Benchmark for La2O2Te (I4/mmm)

### Volume
| source | value | notes |
|---|---|---|
| LAK | 23.34 Å³/atom | calculated |
| RPBE | 23.23 Å³/atom | calculated |
| HSE06 | 22.3 Å³/atom | calculated |
| LDA | 21.03 Å³/atom | calculated |
| SCAN | 22.3 Å³/atom | calculated |
| PBE0 | 22.3 Å³/atom | calculated |
| rVV10 | 22.94 Å³/atom | calculated |
| r²SCANh | 22.42 Å³/atom | calculated |
| PBE | 22.57 Å³/atom | calculated |
| BEEF-vdW | 22.89 Å³/atom | calculated |
| PBEsol | 21.58 Å³/atom | calculated |
| r²SCAN0 | 22.29 Å³/atom | calculated |
| r2SCAN | 22.44 Å³/atom | calculated |
| revPBE+D3 | 21.71 Å³/atom | calculated |
| experiment | 22.13 Å³/atom | diffraction |
| experiment | 22.26 Å³/atom | diffraction |

### Lattice constant c
| source | value | notes |
|---|---|---|
| revPBE+D3 | 12.94 Å | calculated |
| PBE | 13.2 Å | calculated |
| HSE06 | 13.15 Å | calculated |
| PBEsol | 12.96 Å | calculated |
| r²SCAN0 | 13.13 Å | calculated |
| r2SCAN | 13.15 Å | calculated |
| PBE0 | 13.14 Å | calculated |
| LDA | 12.83 Å | calculated |
| r²SCANh | 13.15 Å | calculated |
| vdW-DF-cx | 12.92 Å | calculated |
| AM05 | 13 Å | calculated |
| HSEsol | 12.98 Å | calculated |
| revPBE | 13.33 Å | calculated |
| SCAN | 13.13 Å | calculated |
| experiment | 13.085 Å | powder X-ray diffraction |
| experiment | 13.096 Å | diffraction |
| experiment | 13.08 Å | diffraction |
| experiment | 13.1 Å | tetragonal |

### Lattice constant a
| source | value | notes |
|---|---|---|
| HSE06+D3 | 4.066 Å | calculated |
| PBE | 4.136 Å | calculated |
| optB86b-vdW | 4.113 Å | calculated |
| vdW-DF-cx | 4.095 Å | calculated |
| HSE06 | 4.118 Å | calculated |
| LDA | 4.048 Å | calculated |
| r2SCAN | 4.128 Å | calculated |
| PBEsol | 4.082 Å | calculated |
| PBE0 | 4.119 Å | calculated |
| rev-vdW-DF2 | 4.117 Å | calculated |
| optB88-vdW | 4.13 Å | calculated |
| BLYP | 4.199 Å | calculated |
| r²SCAN0 | 4.12 Å | calculated |
| rVV10 | 4.165 Å | calculated |
| experiment | 4.123 Å | X-ray diffraction |